Calculated properties

Formula & Symmetry & Case & Method & Incompressibility [GPa] & expt. \\
\hline
Sc3Ni6SiB2 & R-3m & - & DFT-r2SCAN & 174 & - \\
Y2O2(SO4) & C2/c & - & DFT-r2SCAN & 132 & - \\
YOBr & P4/nmm & - & DFT-r2SCAN & 31 & - \\
lutetium osmium iridium boride LuOsIrB2 & Fdd2 & - & DFT-r2SCAN & 210 & - \\
Eu2(SO4)F2 & C2/c & - & r²SCAN+rVV10 & 80 & - \\
niobium vanadium oxide NbVO2 & R-3m & no spin & DFT-r2SCAN & 266 & - \\
sodium tantalum tungsten oxide Na2TaWO6 & I4/mmm & - & DFT-r2SCAN & 221 & - \\
scandium iridium boride ScIr3B2 & P6/mmm & no spin & DFT-r2SCAN & 274 & - \\
intermetallic WIr & P4/mmm & - & DFT-PBE & 337 & - \\
LuSbO4 & C2/c & - & DFT-r2SCAN & 167 & - \\
europium ruthenium silicide EuRu2Si2 & I4/mmm & - & DFT-PBE & 112 & - \\
intermetallic Co2CuBe3 & P-3m1 & - & DFT-r2SCAN & 196 & - \\
TlSbSe2 & P-1 & - & DFT-r2SCAN & 21 & - \\
intermetallic Sc4Ru3Cu4Zn7 & P4/mmm & - & DFT-r2SCAN & 121 & - \\
RbAg2BaTe4 & I4mm & - & DFT-r2SCAN & 30 & - \\
intermetallic TaIr7 & Fm-3m & - & DFT-r2SCAN & 360 & - \\
lanthanum zinc titanium oxide La2ZnTiO6 & P2_1/c & - & DFT-r2SCAN & 165 & - \\
niobium cobalt boride NbCoB2 & Pnma & - & DFT-r2SCAN & 297 & - \\
cesium rhodium titanium oxide CsRhTiO4 & Pmmn & - & r²SCAN+rVV10 & 82 & - \\
NiScTe & Pnma & - & DFT-r2SCAN & 101 & - \\
scandium fluoride ScF3 & Pnma & - & DFT-r2SCAN & 94 & ScF3 (Pm-3m): bulk modulus 60 GPa (powder, high-pressure diffraction in silicone oil) \\
C15 TaV2 & Fd-3m & - & DFT-PBE & 198 & bulk modulus 194 GPa (C15, 298 K) \\
magnesium cadmium antimonide Mg2CdSb2 & P3m1 & - & r²SCAN+rVV10 & 48 & - \\
rhodium telluride Rh3Te8 & R-3 & - & DFT-r2SCAN & 66 & - \\
intermetallic PdAu2Ga6 & I4/mmm & - & DFT-r2SCAN & 84 & - \\
rubidium potassium sodium antimonide RbKNaSb & F-43m & - & r²SCAN+rVV10 & 18 & - \\
titanium palladium antimonide Ti5PdSb2 & P-4m2 & - & DFT-r2SCAN & 134 & - \\
intermetallic Li5CaYbBi3 & I4mm & - & r²SCAN+rVV10 & 35 & - \\
Hf5SnC3S & R3m & - & DFT-r2SCAN & 173 & - \\
Y2CoRu3Si4 & P-4m2 & - & DFT-r2SCAN & 157 & - \\
LiB2F7 & P-1 & - & DFT-r2SCAN & 13 & - \\
scandium tantalum carbide ScTaC2 & R-3m & - & DFT-PBE & 233 & - \\